crystal; space group; case; method; result; experimental value
In4Te3S; #65; (001)-plane biaxial strain: +0.8%; DFT-PBE; "lattice constant a 7.172 Å; lattice constant b 12.21 Å; lattice constant c 11.91 Å; density 5.566 g/cm³; mean distance to the nearest neighbour 2.950 Å; shortest distance from In to its first shell of neighbours 2.533 Å"; -
NaFeF3; #63; ferromagnetic order; DFT-PBE; "lattice constant a 3.151 Å; lattice constant b 10.44 Å; lattice constant c 7.470 Å; density 3.673 g/cm³; mean distance to the nearest neighbour 2.140 Å"; NaFeF3 (Cmcm): a = 3.138, b = 10.209, c = 7.459 Å (on the paper's own axes)
orthorhombic tridymite (SiO2); #20; uniaxial [010] strain of -1.5%; DFT-PBE; "lattice constant a 5.049 Å; lattice constant b 8.789 Å; lattice constant c 8.432 Å; density 2.133 g/cm³; mean distance to the nearest neighbour 1.620 Å; shortest distance from Si to its first shell of neighbours 1.615 Å"; "SiO2 (C2221): a = 5.034, b = 8.755, c = 8.212 Å (diffraction, on the paper's own axes); unstrained SiO2 (α-tridymite, C2221): density = 2.26 g/cm³"
ZnAl2S4; -; two-dimensional crystal; DFT-PBEsol; "lattice constant a 3.627 Å; mean distance to the nearest neighbour 2.267 Å; height between the outermost atoms 9.007 Å"; -
NiBr2; -; two-dimensional crystal; DFT-r2SCAN; "lattice constant a 3.665 Å; mean distance to the nearest neighbour 2.547 Å; height between the outermost atoms 2.835 Å"; -
Sn4GeSeTe4; R3m; -; DFT-PBEsol; "lattice constant a 4.338 Å; lattice constant c 53.66 Å; density 6.477 g/cm³; mean distance to the nearest neighbour 2.992 Å; shortest distance from Ge to its first shell of neighbours 2.914 Å; longest distance from Ge to its first shell of neighbours 2.972 Å"; -
MgZn2O3; #156; -; DFT-PBE; "lattice constant a 3.295 Å; lattice constant c 15.73 Å; density 4.560 g/cm³; mean distance to the nearest neighbour 1.997 Å"; -
WMoSi4; P2; -; DFT-PBEsol; "lattice constant a 4.580 Å; lattice constant b 6.591 Å; lattice constant c 7.937 Å; density 8.153 g/cm³; mean distance to the nearest neighbour 2.556 Å; β of the conventional cell 90.02 °"; -